At the DFT-PBEsol level, CdAg2SnS4 in I-4 shows a min. optical phonon freq. at Γ (imag. as negative) of 30.97 cm-1.
At the DFT-r2SCAN level, zincblende cadmium telluride (+1% uniaxial strain along [111], other dimensions held) shows a theoretical lowest direct bandgap of 1.106 eV. When unstrained CdTe (F-43m) is measured, the band gap is 1.5 eV (bulk).
According to DFT-PBEsol, scheelite-type LuVO4 in I41/a (+1% biaxial strain in the (110) plane) has an atomic volume of 11 A^3/atom. When unstrained LuVO4 (I41/amd) is measured, the volume is 12.80 Å³/atom (298 K, diffraction).
At the DFT-PBEsol level, hexagonal InGaO₃ in P6₃/mmc, hexagonal (+1.6% biaxial strain in the (11-20) plane) shows an atomic volume of 12 A^3/atom. When unstrained InGaO3 (P63/mmc) is measured, the volume is 11.42 Å³/atom (diffraction).